Simulation summary

Calculations on K1 Mn1 Se2 (space group R3m, No. 160) with DFT (LDA) (remark: not the ground state) yield a N(E) within ~0.2 eV of E_F of 0.667 states/eV per atom, a mean Fermi speed of 1.987 10⁵ m/s, a degree of spin polarisation around E_F of 51.70 % and a maximum local spin moment of 3.509 μ_B. With DFT (PBEsol), we obtain for Cu1 Ru1 (space group P-6m2, No. 187) a basal-plane ρλ of 4.172 10⁻¹⁶ Ω m² and a ρλ along the c-axis of 5.860 10⁻¹⁶ Ω m². Calculations on C2 Cr4 Ga1 Si1 (space group P-6m2, No. 187) with DFT (r2SCAN) yield a N(E) within ~0.2 eV of E_F of 0.800 states/eV per atom. With DFT (LDA), we obtain for Ga2 Se1 Te1 (space group P3m1, No. 156) (at 8 GPa) (remark: doubtful: the gap is so narrow that the bands may be crossed or inverted) a calculated smallest direct gap of 0.487 eV. When GaTe0.5Se0.5 (alloy, monoclinic, C2/m) is measured, the band gap is 1.8 eV (nanostructure, photoluminescence).